Ga3Co2Mn in P4/mmm (under 8 GPa) was studied in BEEF-vdW, where its density of states within about 0.2 eV of the Fermi level equals 0.413 states/eV per atom, its spin polarisation near the Fermi level equals -4.69 % and its largest spin moment on one atom equals 2.230 μB. Co5RuW2 in Amm2 (+3% uniaxial strain parallel to [010]) was studied in DFT (LDA), where its density of states within about 0.2 eV of the Fermi level equals 0.927 states/eV per atom, its energy relative to the unstrained cell equals 13.41 meV/atom and its uniaxial stress, positive in tension equals 11.75 GPa. Within DFT (r2SCAN), Ga3Ni4In in R-3m is found to have a density of states within about 0.2 eV of the Fermi level of 0.430 states/eV per atom. ZrHf2Ge2 in P4/mbm (same cell size and shape as Hf2VGe2) was studied in SG4, where its density of states within about 0.2 eV of the Fermi level equals 0.707 states/eV per atom. Pt2PdSbTe in P21/m (same cell size and shape as PdPt2AsTe) was studied in hybrid DFT (HSE06) (remark: doubtful: the cells may differ in a second way, such as a distortion that only some of them made, so their differences needn't come from the stated change), where its density of states within about 0.2 eV of the Fermi level equals 0.267 states/eV per atom. Within DFT (r2SCAN), Bi2Ga7 in P-31m is found to have a density of states within about 0.2 eV of the Fermi level of 0.444 states/eV per atom. TiSc2O in P63/mmc was studied in DFT (LDA), where its density of states within about 0.2 eV of the Fermi level equals 0.809 states/eV per atom. Nb2SiC in P63/mmc was studied in LAK, where its density of states within about 0.2 eV of the Fermi level equals 0.306 states/eV per atom. Within rMS-RPBEl, VTiS2Se2 in P-3m1 (same cell size and shape as HfVS2Se2) is found to have a density of states within about 0.2 eV of the Fermi level of 0.401 states/eV per atom, a spin polarisation near the Fermi level of 60.89 % and a largest spin moment on one atom of 1.421 μB. Within DFT-PBEsol, YBaSb in I4/mmm is found to have a density of states within about 0.2 eV of the Fermi level of 1.355 states/eV per atom. uranium diantimonide (USb2) in P4/nmm was studied in hybrid DFT (HSE06) (remark: not the ground state), where its density of states within about 0.2 eV of the Fermi level equals 0.299 states/eV per atom, its spin polarisation near the Fermi level equals 6.32 % and its largest spin moment on one atom equals 2.041 μB. Experiment gives it an ordered moment of 1.88 μB (for U). Within mBEEF, RhSc2Mg in P4/mmm is found to have a density of states within about 0.2 eV of the Fermi level of 0.707 states/eV per atom. Within DFT (r2SCAN), SnInCu in P4mm (under 4 GPa) is found to have a density of states within about 0.2 eV of the Fermi level of 0.371 states/eV per atom. B2 TiPt in Pm-3m was studied in WC, where its density of states within about 0.2 eV of the Fermi level equals 1.376 states/eV per atom and its mean Fermi velocity equals 4.023 10⁵ m/s. HfTe2 in P63mc was studied in optB88-vdW, where its density of states within about 0.2 eV of the Fermi level equals 0.263 states/eV per atom. Ti5CuNi2 in Imm2 (same cell size and shape as Ni2CuAl5) was studied in rev-vdW-DF2, where its density of states within about 0.2 eV of the Fermi level equals 1.331 states/eV per atom. Within vdW-DF, Ti2WAl2 in C2/m (at 10 GPa) is found to have a density of states within about 0.2 eV of the Fermi level of 0.673 states/eV per atom. LiNi5P in P4/mmm (+3% uniaxial strain parallel to [110]) was studied in DFT (LDA), where its density of states within about 0.2 eV of the Fermi level equals 1.175 states/eV per atom and its largest spin moment on one atom equals 0.000 μB. Within DFT-PBEsol, AgCrSc2 in P4/mmm is found to have a density of states within about 0.2 eV of the Fermi level of 0.905 states/eV per atom, a mean Fermi velocity of 2.807 10⁵ m/s, a spin polarisation near the Fermi level of -43.64 % and a largest spin moment on one atom of 2.103 μB. Within DFT-PBEsol, Ga3PtY4 in Imm2 (under 1 GPa) is found to have a density of states within about 0.2 eV of the Fermi level of 0.750 states/eV per atom. Within DFT (LDA), SnInAu2 in Pmmn (initial space group P21/m) is found to have a density of states within about 0.2 eV of the Fermi level of 0.328 states/eV per atom. Within DFT-PBEsol, AlGa2Mn5 in I4/mmm (remark: not the ground state) is found to have a density of states within about 0.2 eV of the Fermi level of 0.769 states/eV per atom, a spin polarisation near the Fermi level of -14.31 %, a largest spin moment on one atom of 2.135 μB, a magnetocrystalline anisotropy (positive for an easy axis) of 0.170 meV/atom, a magnetocrystalline anisotropy per volume (positive for an easy axis) of 2.231 MJ/m³ and an orbital moment of the most magnetic element of 0.029 μB. Ba2ScBiN6 in P4/mmm (+0.8% uniaxial strain along [110]) was studied in HISS, where its density of states within about 0.2 eV of the Fermi level equals 0.585 states/eV per atom, its energy relative to the unstrained cell equals -0.894 meV/atom and its uniaxial stress, positive in tension equals -0.965 GPa. PdNiLa4N4 in Cmmm was studied in DFT (r2SCAN) (remark: doubtful: the average over energy may be far from the value at the Fermi level itself, and can even change the other way), where its density of states within about 0.2 eV of the Fermi level equals 0.137 states/eV per atom.